1. Ba3MnO6Sb2 [P-3m1]: DFT (LDA) net spin moment 0.4 μ_B/atom
2. Co3Fe2IrTi6 [I4mm], -4.5% equibiaxial strain in (110): DFT (PBEsol) net spin moment 0.0 μ_B/atom
3. Ni6CoAl [P4/mmm]: mBEEF net spin moment 0.7 μ_B/atom
4. Co2FeMnPt8 [P-31m]: r²SCAN+rVV10 net spin moment 1.2 μ_B/atom
5. FeRuO4 [Imm2]: DFT (LDA) net spin moment 0.0 μ_B/atom
6. Ag2Co2Ir3 [Cm], -0.8% equibiaxial strain in (001): HISS net spin moment 0.9 μ_B/atom
7. B2CoO6Sn [R-3]: LDA+U net spin moment 0.3 μ_B/atom; vs lab value: saturation moment per atom = 0.213 μB (powder, in a saturating field, 1.8 K, saturation magnetization in fields up to 14 T)
8. CoNi2PtW2 [P4mm]: r²SCAN+SOC net spin moment 0.3 μ_B/atom
9. CuF6Mo [R-3]: DFT (PBEsol) net spin moment 0.1 μ_B/atom
10. B2FePd [Imma], FM state: DFT (r2SCAN) net spin moment 0.3 μ_B/atom
11. AgO8P2Rh [C2/m], +1% equibiaxial strain in (001): DFT (r2SCAN) (remark: doubtful) net spin moment 0.1 μ_B/atom
12. MnNaSb2 [P4/nmm]: LAK net spin moment 0.0 μ_B/atom
13. Co7Zr [Fm-3m]: DFT (r2SCAN) net spin moment 1.3 μ_B/atom
14. AlCuF6 [R-3]: DFT (PBEsol) net spin moment 0.2 μ_B/atom
15. CuFeTa2 [P4/mmm], lattice parameters set to Hf2FeCu values: DFT (PBEsol) net spin moment 0.3 μ_B/atom
16. Se5Sn3Te3V [P3m1]: r²SCAN+rVV10 net spin moment 0.1 μ_B/atom
17. CrCsTe2 [R3m]: DFT (PBEsol) net spin moment 0.8 μ_B/atom
18. BaLaFeNbO6 [I-4]: WC net spin moment 0.4 μ_B/atom
19. NiO8Re2 [P-3], parallel magnetic moments: r²SCAN+rVV10 net spin moment 0.2 μ_B/atom
20. H4MnO2Cl2 [C2/m], -3% uniaxial strain along [001]: hybrid DFT (HSE06) (remark: not the ground state) net spin moment 0.6 μ_B/atom
21. Co5Mo3 [P4/mmm]: DFT (r2SCAN) net spin moment 0.6 μ_B/atom
22. Br3CoCs [Pm-3m]: WC (remark: not the ground state) net spin moment 0.6 μ_B/atom
23. LaO6OsRa2 [Fm-3m], +3% equibiaxial strain in (001): DFT (PBEsol) net spin moment 0.3 μ_B/atom
24. Cr3Fe2Se8 [R3m]: LDA+U net spin moment 0.6 μ_B/atom